DFT (r2SCAN) run on Ta6Co16Ge7 (space group Fm-3m) finished: net magnetic moment μ = 0.00 μB per atom
r2SCAN+rVV10 run on Pb2Se4Si (space group P2_1/c) finished: net magnetic moment μ = 0.00 μB per atom
r2SCAN+U+rVV10 run on GaV3O9 (space group C2/c) finished: ρ = 3.20 g/cm^3, E_hull (compound itself excluded from the hull) = 30 meV/atom
DFT (r2SCAN) run on TmNiAl2 (space group Cmcm) finished: mean atomic volume = 17.0 A^3/atom
r2SCAN+rVV10 run on CaMg2P2 (space group P-3m1), (01-12) surface finished: surface energy γ = 1.01 J/m^2
diffusion Monte Carlo on cohesion (with LDA's fixed nodes) run on Ag2CaTe2 (space group P-3m1) finished: E_coh (DMC) = 3.23 eV/atom
AFQMC on cohesion (against r2SCAN) run on AlCuSe4Zn2 (space group I-42m) finished: change in cohesive energy on going from DFT to auxiliary-field QMC = 0.03 eV/atom
DFT (r2SCAN) run on chalcopyrite magnesium germanium phosphide finished: ρ = 2.99 g/cm^3, E_hull (compound itself excluded from the hull) = 5 meV/atom, cohesive energy = 3.50 eV/atom; vs observed: MgGeP2 (sphalerite, F-43m): density 2.92 g/cm³ (298 K, X-ray)
hybrid DFT (HSE06) run on PmSe3Tl3 (space group P2_1/m) (remark: 4f levels left out) finished: calculated lowest direct bandgap = 1.93 eV, calculated band gap with SOC = 1.34 eV
DFT (r2SCAN) run on CsCl-type MnNi (remark: not an altermagnet) finished: current spin polarization P (maximized over direction) = 0.00 %, maximum altermagnetic spin splitting = 0.00 eV, average altermagnetic spin splitting = 0.000 eV
r2SCAN+rVV10 run on Cs2GeCl6 (cesium hexachlorogermanate) (space group Fm-3m) finished: mean atomic volume = 29.0 A^3/atom; vs observed: volume 29.56 Å³/atom (diffraction)
G₀W₀@r2SCAN, before the exciton run on pyrochlore lanthanum hafnate (space group Fd-3m) finished: calculated QP gap Eg (G₀W₀, no e–h interaction) = 6.45 eV
DFT (r2SCAN) run on LiCa6Ni2 (space group Immm) finished: calculated E_gap = 0.00 eV
DFT (r2SCAN) run on C6Ti5V (space group C2/m) finished: mean atomic volume = 9.9 A^3/atom
DFT (r2SCAN) run on C3Nb2Ti (space group P-3m1) finished: ρ = 6.85 g/cm^3, E_hull (compound itself excluded from the hull) = 10 meV/atom, cohesive energy = 7.50 eV/atom, electronic DOS g(EF) = 0.31 per eV per atom
DFT (r2SCAN) run on AsTiZr(114) surface (space group I4/mmm) finished: surface energy γ = 1.90 J/m^2
DFT (PBEsol) run on NiOZr3 (space group Cmcm) finished: shear modulus μ = 75 GPa, Young's modulus = 196 GPa
r2SCAN+DMFT at 600 K with a fixed double counting, paramagnetic run on B4Co5Mg2 (space group Fmmm) finished: band gap of the paramagnetic state from DMFT = 0.0 eV
DFT (r2SCAN) run on IrY2 (space group Pnma) finished: ρ = 8.37 g/cm^3, E_hull (compound itself excluded from the hull) = 27 meV/atom, cohesive energy = 5.86 eV/atom, electronic DOS g(EF) = 1.00 per eV per atom
DFT (r2SCAN) run on GeSi2Ti5 (space group Cmcm) finished: net magnetic moment μ = 0.00 μB per atom
DFT (r2SCAN) run on CaMgS2 (space group R-3m) finished: shear modulus μ = 45 GPa, Young's modulus = 112 GPa
hybrid DFT (HSE06) run on brucite magnesium hydroxide finished: calculated E_gap = 6.23 eV
DFT (r2SCAN) run on Al2C2Th3(112) surface (space group I4/mmm) finished: surface energy γ = 1.28 J/m^2
HSE06+TS run on BrTe (space group C2/m), scheme: MBD-FI, parts: chains finished: HSE06+TS chain binding energy = 137 meV/Å
r2SCAN+rVV10 run on NbSbTe (space group C2/m), (10-1) surface (remark: perhaps lowered by a distortion) finished: surface energy γ = 0.31 J/m^2
r2SCAN+DMFT at 600 K with a fixed double counting, paramagnetic run on MnFe2Sn3 (space group Cmmm) finished: band gap of the paramagnetic state from DMFT = 0.0 eV, maximum root-mean-square z component of the instantaneous local moment in DMFT = 3.15 Bohr magnetons, DMFT persistent local moment = 2.83 Bohr magnetons
DFT (r2SCAN) run on CaGePt (space group P2_13) finished: net magnetic moment μ = 0.00 μB per atom
hybrid DFT (HSE06) run on La3YO6 (space group R-3) finished: net magnetic moment μ = 0.00 μB per atom
DFT (r2SCAN) run on Li3MoO4 (space group Pmmn) finished: max. atomic moment = 0.45 Bohr magnetons, volume magnetization μ0M = 0.00 T, absolute value of the spin polarization at EF = 0.00 %, energetic preference for ferromagnetism over the lowest-lying alternative ordering = -23 meV per magnetic atom
DFT (r2SCAN) run on B3FeRh6(310) surface (space group Cmc2_1) finished: workfunction = 4.94 eV
DFT (r2SCAN) run on PTaV (space group Pnma) finished: ρ = 10.55 g/cm^3, E_hull (compound itself excluded from the hull) = -54 meV/atom, cohesive energy = 6.25 eV/atom, electronic DOS g(EF) = 0.57 per eV per atom
DFT (r2SCAN) run on YbPdSn2 (space group Cmcm) finished: calculated E_gap = 0.00 eV